Calculated properties

With DFT-PBEsol, we obtain for the (010) surface of KLiBr2 (Cmcm) (7.2 Å film) a calculated smallest valence-to-conduction band gap at the same k-point of 4.004 eV.
Calculations on the (110) surface of CdSiSb2 (I-42d) (9.0 Å film) with TASK yield a calculated smallest valence-to-conduction band gap at the same k-point of 0.767 eV.
Calculations on Na2PtSe2 (Cmc21) with rev-vdW-DF2 yield a calculated smallest valence-to-conduction band gap at the same k-point of 1.306 eV.
Calculations on a slab cut parallel to the (100) plane of AgAlO2 (approx. thickness 11 Å, Cu instead of the outermost Ag) with DFT-HSE06 yield a calculated smallest valence-to-conduction band gap at the same k-point of 1.813 eV.
Calculations on rhombohedral Mg2Cd3Se3Te2 (R3m, No. 160) with DFT-r2SCAN yield a calculated smallest valence-to-conduction band gap at the same k-point of 0.868 eV.
With r2SCAN+rVV10, we obtain for a two-dimensional structure of rhombohedral SnInSbTe4 (R3m, No. 160) (2-layer) (remark: doubtful: the gap is so narrow that the bands may be crossed or inverted) a calculated smallest valence-to-conduction band gap at the same k-point of 0.469 eV.
Calculations on tetragonal ordered Hf0.5Zr0.5O2 (I41/amd, No. 141) with DFT (LDA) yield a calculated smallest valence-to-conduction band gap at the same k-point of 3.387 eV.
With GW (G0W0@r2SCAN), we obtain for the monoclinic ordered Ga0.4Al0.6P(100) surface (C2, No. 5) (4.3 Å thick film) a calculated smallest valence-to-conduction band gap at the same k-point of 2.513 eV.
Calculations on the rhombohedral SnGe4S3Te2(11-20) surface (R3m, No. 160) (6.0 Å thick film) with DFT-HSE06 yield a calculated smallest valence-to-conduction band gap at the same k-point of 0.945 eV.
With SCAN, we obtain for the (10-10) surface of GaAl2N3 (P31m) (14.1 Å film) a calculated smallest valence-to-conduction band gap at the same k-point of 3.100 eV. In experiments on GaAl2N3 (alloy, P63mc), the band gap is 4.87 eV (film, optical transmittance and reflectance).
With HSE12, we obtain for the trigonal CsKNa2Te2(10-10) surface (P-3m1, No. 164) (9.3 Å thick film) a calculated smallest valence-to-conduction band gap at the same k-point of 2.190 eV.
With HISS+SOC, we obtain for the (010) surface of HfSnGe2O8 (Cmmm) (9.9 Å film) a calculated smallest valence-to-conduction band gap at the same k-point of 4.204 eV.
With DFT-HSE06, we obtain for InGa4As5 (Cm) a calculated smallest valence-to-conduction band gap at the same k-point of 0.977 eV. When Ga0.8In0.2As (alloy, F-43m) is measured, the band gap is 1.13 eV (film, 300 K, direct, epitaxial single crystal on (100) GaAs, n = 1e17 to 1e18 cm-3, electroreflectance).
With DFT-HSE06, we obtain for the tetragonal CuBO2(110) surface (I-42d, No. 122) (12.2 Å thick film) a calculated smallest valence-to-conduction band gap at the same k-point of 3.066 eV.
With DFT-PBEsol, we obtain for the trigonal Li2TeF6(10-11) surface (P-31m, No. 162) (9.6 Å thick film) a calculated smallest valence-to-conduction band gap at the same k-point of 4.123 eV.
Calculations on a two-dimensional structure of rhombohedral Cu2SnCl6 (R-3, No. 148) (2-layer) with vdW-DF-cx yield a calculated smallest valence-to-conduction band gap at the same k-point of 0.546 eV.
Calculations on monoclinic ordered GaSe0.5S0.5 (Pm, No. 6) with HSE12s yield a calculated smallest valence-to-conduction band gap at the same k-point of 2.066 eV and a directionally averaged hole effective mass (harmonic mean) of 0.411 m_0.
Calculations on the (100) surface of Bi3InSe6 (Cmc21) (11.5 Å film) with DFT-PBEsol yield a calculated smallest valence-to-conduction band gap at the same k-point of 1.038 eV.
With HSE12, we obtain for trigonal Sr2TeBr2 (P-3m1, No. 164) a calculated smallest valence-to-conduction band gap at the same k-point of 4.288 eV.
Calculations on the tetragonal ordered Cd0.25Zn0.75O(100) surface (I-42m, No. 121) (11.7 Å thick film) with HSEsol yield a calculated smallest valence-to-conduction band gap at the same k-point of 1.303 eV. Measurements on Cd0.25Zn0.75O (alloy, P63mc) find a band gap of 2.46 eV (film, near-band-edge luminescence).
With DFT-HSE06, we obtain for the orthorhombic ordered Cd0.5Zn0.5S(100) surface (Pmn21, No. 31) (3.9 Å thick film) a calculated smallest valence-to-conduction band gap at the same k-point of 3.692 eV.
Calculations on the monoclinic AgAs2(001) surface (P21/c, No. 14) (15.4 Å thick film) with DFT-HSE06 yield a calculated smallest valence-to-conduction band gap at the same k-point of 0.779 eV.
With DFT-HSE06, we obtain for the hexagonal AgF(10-10) surface (P63/mmc, No. 194) (13.2 Å thick film) (remark: doubtful) a calculated smallest valence-to-conduction band gap at the same k-point of 1.285 eV. Experiment gives bulk AgF (Fm-3m) a smallest direct gap of 4.63 eV (single crystal, direct transition at zone centre).
With DFT-r2SCAN, we obtain for the orthorhombic Y2Se3(001) surface (Fddd, No. 70) (6.0 Å thick film) a calculated smallest valence-to-conduction band gap at the same k-point of 2.190 eV.
Calculations on the monoclinic PbSn5Te6(010) surface (C2/m, No. 12) (20.1 Å thick film) with HSEsol yield a calculated smallest valence-to-conduction band gap at the same k-point of 0.392 eV.
With DFT-PBEsol, we obtain for the tetragonal HfWO4(100) surface (P4/nmm, No. 129) (3.5 Å thick film) (remark: doubtful: the cells may differ in a second way, such as a distortion that only some of them made, so their differences needn't come from the stated change) a calculated smallest valence-to-conduction band gap at the same k-point of 0.259 eV.
With r2SCAN-L, we obtain for monoclinic Hg2Zn2STe3 (Cm, No. 8) (remark: doubtful: the gap is so narrow that the bands may be crossed or inverted) a calculated smallest valence-to-conduction band gap at the same k-point of 0.126 eV.
Calculations on the (11-20) surface of GaAlNP (P3m1) (7.0 Å film) with HSE06+D3(BJ) yield a calculated smallest valence-to-conduction band gap at the same k-point of 2.022 eV.
With HSE12, we obtain for Pb2SeTe (P2/m) a calculated smallest valence-to-conduction band gap at the same k-point of 0.990 eV. When PbSe0.5Te0.5 (alloy, Fm-3m) is measured, the band gap is 0.3 eV (300 K, optical gap).
Calculations on the rhombohedral InAl3PAs3(11-20) surface (R3m, No. 160) (8.1 Å thick film) with HISS yield a calculated smallest valence-to-conduction band gap at the same k-point of 2.493 eV.
Calculations on the tetragonal ordered Mg0.5Zn0.5Te(110) surface (I-42d, No. 122) (6.7 Å thick film) with DFT-HSE06 yield a calculated smallest valence-to-conduction band gap at the same k-point of 2.911 eV.
With HISS, we obtain for the trigonal CsRbCd2P2(11-20) surface (P-3m1, No. 164) (4.4 Å thick film) a calculated smallest valence-to-conduction band gap at the same k-point of 1.707 eV.